PBE+D3(BJ) gives LiV2O5 in Pmmn a mean atomic volume of 11.7 A^3/atom. In experiments on LiV2O5 (Cmcm), the volume is 12.53 Å³/atom (diffraction).
PET-OMAD-S (machine-learned potential) predicts that orthorhombic TaTi₃Si₂Ge₂ in Pmmm has a bulk modulus B0 of 139 GPa.
DFT (PBE) predicts that hexagonal ordered Ta₀.₅Nb₀.₅N in P6̄ (uniaxial [0001] strain of -3%) has a DOS within ~0.4 eV of EF of 0.120 states/eV per atom, an E_strained − E_unstrained of 20.07 meV atom⁻¹ and an applied uniaxial stress (σ > 0 for tension) of -18.85 GPa.
WC predicts that a 2D slab of plumbous chloride has an EA of 4.28 eV.
AM05 gives trigonal Sn₂HgSeTe₂ in P3m1 a calculated E_gap of 0.00 eV.
HSEsol predicts that cubic TiGe in F4̄3m (at the lattice parameters of SnGe) has a calculated Eg (direct) of 0.864 eV.
DFT-LDA gives trigonal GeBi₂Sb₂Se₇ in P3m1 a mean atomic volume of 25.5 A^3/atom.
DFT (PBE) gives orthorhombic PdNi₃Si₄ in Amm2 a DOS within ~0.2 eV of EF of 0.277 states/eV per atom.
MACE-MPA-0 (machine-learned potential) predicts that orthorhombic FeCoB in Pbcm (uniaxial [001] strain of -0.75%) has an E_strained − E_unstrained of 0.498 meV atom⁻¹ and an applied uniaxial stress (σ > 0 for tension) of -2.433 GPa.
PBE0@PBE gives α-Ga4GeO8 in C2/m (+2% biaxial strain in the (010) plane) a calculated E_gap of 4.57 eV.
MACE-MPA-0 (machine-learned potential) gives hcp elemental magnesium in P6₃/mmc (-3.6% equibiaxial strain in (112̄0), other strain components zero) an E_strained − E_unstrained of 18.46 meV atom⁻¹ and an average of the two in-plane principal stresses (tension taken as positive) of -3.966 GPa.
SevenNet-0 (machine-learned potential) gives orthorhombic K₂Au₂I₃Cl₃ in Fmm2 a formation energy per atom of -0.93 eV/atom.
DFT (PBE) predicts that orthorhombic Fe₃TlSn in Pnma has a formation energy per atom of 0.27 eV/atom.
DFT (PBEsol) gives rhombohedral CaAl₂SnO₆ in R32 (at 10 gigapascals) (remark: doubtful) a hole eff. mass (directional harmonic avg.) of 1.890 m_e.
DFT (PBEsol) predicts that monoclinic InGaNAs in Pm (+1% [010] uniaxial strain, lateral dimensions fixed) has an average nearest-neighbour interatomic distance of 2.149 Å, a shortest Ga–X distance (X in the first shell) of 1.983 Å and a maximum first-shell bond length around gallium of 2.150 Å.
PBEsol+D3 gives monoclinic NaO₃Cl in P2₁/m an effective mass of electrons of 2.09 m_e.
GFN1-xTB (tight binding) gives SiGe in P3m1 (+1.5% biaxial strain in the (11-20) plane) an E_strained − E_unstrained of 4.761 meV atom⁻¹ and an average of the two in-plane principal stresses (tension taken as positive) of 2.149 GPa.
DFT (PBEsol) gives rhombohedral cadmium zirconate in R3c a mean atomic volume of 12.9 A^3/atom.
PBE0@PBE gives rhombohedral LiF₂H in R3̄m ((0001) biaxial strain, ε = +1%) a calculated Eg (direct) of 11.02 eV.
DFT (PBEsol) gives tetragonal Cs₂GeSnCl₆ in P4/mmm a density ρ of 3.559 g/cc, an average nearest-neighbour interatomic distance of 2.869 Å, a lattice parameter a of 5.394 Å, a unit-cell parameter c of 10.74 Å and an average nearest-neighbor distance at the 6-coordinate Ge site of 2.659 Å.
PBE+U gives triclinic Ca₅Fe₂V₃O₁₄ in P1 a mean atomic volume of 12.8 A^3/atom.
rev-vdW-DF2 gives hexagonal ordered Ta₀.₅Nb₀.₅C in P6̄m2 a DOS within ~0.2 eV of EF of 0.815 states/eV per atom and a mean Fermi speed of 3.402 10⁵ m/s.
r2SCAN meta-GGA gives orthorhombic ordered In₀.₅Ga₀.₅As in Aem2 a total energy with respect to the Pmn21-ordered phase of -3.455 meV atom⁻¹.
r2SCAN meta-GGA predicts that a sheet of TaS2 (remark: without LO-TO splitting) has a top zone-centre optical mode of 399 1/cm.
BLYP+D3 gives In8Se5S3 in P3m1 (remark: doubtful: it includes the strain energy of another functional's geometry) a formation energy per atom of -0.68 eV/atom.
optB88-vdW gives rhombohedral Li₂NbBiO₆ in R3 (+4.5% equibiaxial strain in (0001), other strain components zero) (remark: doubtful) a hole eff. mass (directional harmonic avg.) of 3.220 m_e.
DFT (PBEsol) gives tetragonal Sr₂ZrHfO₆ in I4/m ((110) biaxial strain, ε = -1.5%) a mean atomic volume of 13.3 A^3/atom.
SevenNet-l3i5 (machine-learned potential) gives A15 Nb3Ga in Pm-3n a mean atomic volume of 17.6 A^3/atom. Measurements on it find a volume of 17.21 Å³/atom (diffraction).
DFT (PBEsol) predicts that tetragonal Hf₂ZrSiO₈ in P4̄m2 (at the lattice parameters of Hf₂ZrTiO₈) has an average nearest-neighbour interatomic distance of 2.000 Å and an average nearest-neighbor distance at the 4-coordinate Si site of 1.941 Å.
DFT (PBE) gives rhombohedral lanthanum titanium trioxide in R3̄c (at 2 gigapascals) a DOS within ~0.2 eV of EF of 0.462 states/eV per atom.
PBEsol0 gives AlTaO4 in Cmc21 (-3% uniaxial strain along [001]) a calculated Eg (direct) of 5.282 eV.
PBE+D3 gives monoclinic Sn₂GeSb in Cm a formation energy per atom of 0.08 eV/atom.